When Sr3Mg3P4 (space group Cmc21, No. 36) is calculated with r²SCAN+rVV10, the magnetization M is 0.00 μB/atom.
We ran GGA-PBE on K4ZrSe4 (space group P-421c, No. 114) (no spin) and found that its E_form is -1.30 eV per atom.
We ran r²SCAN+U on RaFeF6 (space group C2/m, No. 12) (remark: the magnetic order is undecided) and found that its max. atomic moment is 3.30 Bohr magnetons, its magnetic polarization J is 0.39 T and its min(E_non-FM) − EFM is 0.0 meV per magnetic atom.
We ran r²SCAN on SmZnThN3 (space group R3m, No. 160) (remark: 4f moments left out) and found that its magnetization M is 0.00 μB/atom.
When KTl3Cl4 (space group Pm-3m, No. 221) is calculated with r²SCAN+rVV10, the E_form is -1.45 eV per atom.
When Li2O2·2H2O (space group Immm, No. 71) is calculated with HSE, the calculated energy gap is 5.18 eV.
When FeMo2O6 (space group P42/mnm, No. 136) is calculated with r²SCAN, the volume per atom is 10.7 Å^3/atom.
When V4ReGaC4 (space group P-6m2, No. 187) is calculated with r²SCAN, the volume per atom is 10.3 Å^3/atom.
We ran G₀W₀@r²SCAN on calcium titanium trioxide (CaTiO3) (space group R-3, No. 148) and found that its calculated minimum direct gap minus fundamental gap from G0W0, excluding exciton binding is 0.00 eV.
We ran r²SCAN on La2NiCu3 (space group Pmm2, No. 25) and found that its rigidity modulus is 12 GPa and its Young's modulus (Y) is 35 GPa.
We ran r²SCAN on Cs3AgCoO4 (space group C2/m, No. 12) and found that its volume per atom is 26.4 Å^3/atom.
We ran r²SCAN+U on NaMn2F7 (space group C2/c, No. 15) and found that its E_form is -2.83 eV per atom.
When Zr5Sb3 (space group P63/mcm, No. 193) is calculated with r²SCAN, the E_form is -0.77 eV per atom.
We ran r²SCAN+U on Ca5Mn2O8 (space group Immm, No. 71) and found that its max. atomic moment is 4.34 Bohr magnetons, its magnetic polarization J is 0.00 T and its min(E_non-FM) − EFM is -1 meV per magnetic atom.
We ran r²SCAN on CrFe2Ge3 (space group Cmmm, No. 65) and found that its E_form is 0.00 eV per atom.
When Sm2MgSi2 (space group P4/mbm) is calculated with r²SCAN, the E_form is -0.77 eV per atom.
When Ca2BN2Cl (space group R-3m, No. 166) is calculated with r²SCANh, the volume per atom is 17.5 Å^3/atom. Experimentally, Ca2BN2Cl (Pnma) has a volume of 16.94 Å³/atom (diffraction).
We ran r²SCAN+rVV10 on lanthanum yttrium sulfide (LaYS3) (space group Pnma, No. 62) and found that its E_form is -2.50 eV per atom.
When La2Ta2O7Br2 (space group C2/m, No. 12) is calculated with HSE, the calculated minimum direct band gap is 3.92 eV, the crystal density is 7.49 g/cm^3 and the energy above the convex hull of competing phases is 36 meV per atom.
When barium zinc oxide (BaZnO2) (space group Pnma, No. 62) is calculated with r²SCANh, the E_form is -2.22 eV per atom.
We ran r²SCAN on MgMn2GaN (space group P4/mmm) and found that its volume per atom is 13.5 Å^3/atom.
We ran r²SCAN on NaLi2AlH6 (space group R-3, No. 148) and found that its volume per atom is 9.5 Å^3/atom.
We ran r²SCAN on MnTcO3 (space group R3c, No. 161) and found that its volume per atom is 11.0 Å^3/atom.
We ran r²SCAN+rVV10 on diamminedichloronickel(II) (Ni(NH3)2Cl2) (space group Cm, No. 8) and found that its chain–chain binding energy E_bind is 380 meV/Å.